First-principles data

Calculations on hexagonal Zr2TaB6 (space group P6/mmm, no. 191) with PBE yield a formation energy of -0.9 eV/atom.
Calculations on cubic LaAg3F12 (space group Im-3, no. 204) with r2SCAN yield a net spin moment of 0.0 μ_B/atom.
With r2SCAN+rVV10, we obtain for Sb (space group Cmce) a volume per atom of 32 Å³/atom. In experiments on Sb (R-3m), the volume is 30.21 Å³/atom (299 K, diffraction).
With r2SCAN, we obtain for Cs2NiP2 (space group Cmcm) a volume per atom of 30 Å³/atom.
With r2SCAN, we obtain for cubic MgCo4Zn (space group F-43m, no. 216) a volume per atom of 13 Å³/atom.
Calculations on CeNb3O9 (space group Cmmm) with r2SCAN (remark: the magnetic order is undecided) yield a largest site-resolved magnetic moment of 0.85 μB, a magnetisation μ_0M of 0.00 T, a magnitude of the spin polarization at the Fermi level of 6 % and an energy by which FM order is favored over the best competing order of -3 meV per magnetic atom.
With r2SCAN, we obtain for tetragonal IrVO4 (space group P-421m, no. 113) a largest site-resolved magnetic moment of 0.43 μB, a magnetisation μ_0M of 0.00 T, a magnitude of the spin polarization at the Fermi level of 97 % and an energy by which FM order is favored over the best competing order of -32 meV per magnetic atom.
With r2SCAN, we obtain for Li6Zn3P4S16 (space group P1) a net spin moment of 0.0 μ_B/atom.